First-principles data

formula; symmetry; system; functional; remark; result; lab value
YSi2; P6/mmm; Na substituting for Si, 6.25% Na; BEEF-vdW; doubtful; DOS near EF (about ±0.4 eV) 0.485 states/eV per atom; -
Co2FeAl; Fm-3m; Sn substituting for Al, 1 in 8; LDA; doubtful: it includes the strain energy of another functional's geometry; substitution energy E_sub 1.52 eV; -
Pt12GaPbAl2; No. 139; -; PBEsol; -; average volume per atom 15.2 Å3/atom; -
In8P4As3Sb; No. 156; neutral Sb antisite on the P site (site 3 of 4), 48-atom simulation cell, with respect to the elemental phases; PET-OMat-S (machine-learned potential); -; formation energy E_f 0.30 eV; -
wolframite-type scandium niobate; -; In-for-Nb substitution, 1 out of 4; HSE06; -; "calculated largest energy gap near the Fermi level 3.062 eV; calculated energy of the lowest unoccupied state relative to the highest occupied state 1.458 eV; net spin magnetic moment per cell 2 μ_B; maximum spin magnetic moment on a single atom 0.694 μ_B"; undoped ScNbO4 (monoclinic wolframite-type, P2/c): band gap 4.8 eV (powder, UV-vis diffuse reflectance)
Pd4Te (110); No. 114; 11.4-Å-thick slab; r²SCAN; -; WF 4.60 eV; -
A15 Nb3Pt; No. 223; -; r2SCAN-L; -; formation energy per atom -0.39 eV/atom; -
Mn6Co5Pt (001); No. 71; 6.1-Å-thick slab; PBEsol; -; net spin moment 2.03 μB per atom; -
Ti2TaMoCo12; Fmm2; -; optPBE-vdW; -; net spin moment 0.63 μB per atom; -
TaWO4; No. 8; neutral W antisite on the Ta site, 36-atom simulation cell, with respect to the elemental phases; r²SCAN; doubtful: it includes the strain energy of another functional's geometry; formation energy E_f 1.03 eV; -
LaFeCoB2; I-4m2; -; HSE06; -; DOS near EF (about ±0.2 eV) 0.202 states/eV per atom; -
Mg4YCu2 (10-11); No. 166; 4.1-Å-thick slab; PBEsol; -; calculated VBM–CBM gap 0.00 eV; -
FeRh5Ga4; No. 123; -; r²SCAN; -; net spin moment 0.43 μB per atom; -
NbRh (101); No. 123; 4.6-Å-thick slab; r²SCAN; doubtful: the cells may differ in a second way, such as a distortion that only some of them made, so their differences needn't come from the stated change; surface energy σ 2.20 J/m²; -
ScNi5Al4; No. 123; Mn-for-Ni substitution (14-fold site), 1 out of 20; SevenNet-0 (machine-learned potential); -; substitution energy E_sub 0.72 eV; -
MgCd3Te4 (010); No. 8; 6.9-Å-thick slab; PBEsol; -; surface energy σ 0.28 J/m²; -